At the r²SCAN level, Ni3Pt8Be [P-3m1] shows an average volume per atom of 14 Å³ per atom.
At the HSE06 level, LaYCu2O2Se2 [P4mm] shows a computed minimum direct energy gap of 2.36 eV and a computed fundamental gap including spin–orbit effects of 2.27 eV.
According to r2SCAN+rVV10, HgPaF7 [P21/m] has a bulk elastic modulus of 59 GPa.
At the r²SCAN level, Hf2Ti6WN9 [R3m] shows a total magnetic moment per atom of 0.0 μ_B/atom.
According to r²SCAN, a neutral Se vacancy in Sr2Cd2P2Se [R-3m] has a total magnetic moment change ΔM upon vacancy formation of 0.00 Bohr magnetons.
At the r2SCAN+rVV10 level, BeAl2SiO6 [P21/c] shows a bulk elastic modulus of 219 GPa.
At the HSE06 level, Zn4PSeSCl [Pc] shows a total magnetic moment per atom of 0.0 μ_B/atom.
According to HSE06, BaBiO2Cl [Cmcm] has a computed minimum direct energy gap of 4.36 eV and a computed fundamental gap including spin–orbit effects of 4.04 eV. As measured, it has a band gap of 3.71 eV (powder, UV-vis diffuse reflectance).
According to r²SCAN, Sc3GeN3 [P21/m] has a density ρ of 4.49 g/cm3, an energy relative to the most stable decomposition products of 247 meV per atom, a cohesive energy of the solid of 5.95 eV/atom and a D(E_F) of 0.06 per eV per atom.
At the HSE06 level, Hf7Zr8WO32 [I-42m] shows a computed E_g of 2.8 eV.
At the r²SCAN level, Ba3CaMgSi2N6 [Cc] shows an average volume per atom of 17 Å³ per atom.
At the r2SCAN+rVV10 level, SrGa2Se4 [Cccm] shows a bulk elastic modulus of 36 GPa.
At the PBEsol level, TiRuTe [F-43m] shows a total magnetic moment per atom of 0.0 μ_B/atom.
According to r2SCAN+rVV10, MgSc2Se4 [R3m] has an average volume per atom of 25 Å³ per atom.
According to r²SCAN, RhIrPt [P-3m1] has a G-modulus of 132 GPa and an E-modulus of 346 GPa.
At the HSE06 level, Ca2HfTiO6 [R3] shows a computed E_g of 5.0 eV.
According to r²SCAN, garnet-type La3Lu2Ga3O12 has a ΔE_f of -3.2 eV/atom.
According to r²SCAN, Ba3V4O13 [C2/c] has a total magnetic moment per atom of 0.0 μ_B/atom.
According to r²SCAN, PtCd (100) [Pmma] has a workfunction of 4.7 eV.
At the HSE06+D3 level, ScClF2 [P4/mmm] shows an average volume per atom of 22 Å³ per atom.
At the r²SCAN level, PdReN2 [P-6m2] (rich: N) shows a surface energy of the most stable facet and termination in the N-rich limit of 2.42 J m⁻².
At the r²SCAN level, Ti10Cd2PbB16 [P3m1] shows an area-averaged γ of the equilibrium crystal shape (ECS) of 1.14 J m⁻², an area fraction of the dominant facet family in the Wulff shape of 73 %, a flatness of the Wulff construction of 5.7 and an elongation ratio of the Wulff shape of 1.
According to r2SCAN+U+rVV10, Ba4Ti2O7(O2) [P4/mmm] has a ΔE_f of -3.1 eV/atom.
At the r²SCAN level, Pd3AuS4 [Pmmm] shows a density ρ of 6.83 g/cm3, an energy relative to the most stable decomposition products of 28 meV per atom, a cohesive energy of the solid of 3.80 eV/atom and a D(E_F) of 0.28 per eV per atom.
At the r²SCAN level, In2TiO5 [Pnma] shows a total magnetic moment per atom of 0.0 μ_B/atom.
According to r2SCAN+rVV10, monoclinic Sr2SiO4 has a ΔE_f of -3.4 eV/atom. In experiments on it, the formation enthalpy is -2329 kJ/mol (monoclinic).
According to r²SCAN, CuSc2Hf2N5 [R-3m] has a total magnetic moment per atom of 0.0 μ_B/atom.
At the r²SCAN level, YMgScO4 [Pnma] shows a total magnetic moment per atom of 0.0 μ_B/atom.
According to r2SCAN+rVV10, CsCdThPSe2 [Cmc21] has a computed minimum direct energy gap of 2.26 eV.
According to r2SCAN+rVV10, NaTa4Ni20Cu4Te4 [P4/mmm] has a ΔE_f of -0.2 eV/atom.
According to r²SCAN, InHf29N40 [C2/m] has a density ρ of 10.55 g/cm3, an energy relative to the most stable decomposition products of 33 meV per atom, a cohesive energy of the solid of 7.19 eV/atom and a D(E_F) of 0.17 per eV per atom.
According to r2SCAN+rVV10, Hf6C5As2 [P-3m1] has a density ρ of 11.64 g/cm3, an energy relative to the most stable decomposition products of 102 meV per atom, a cohesive energy of the solid of 7.49 eV/atom and a D(E_F) of 0.25 per eV per atom.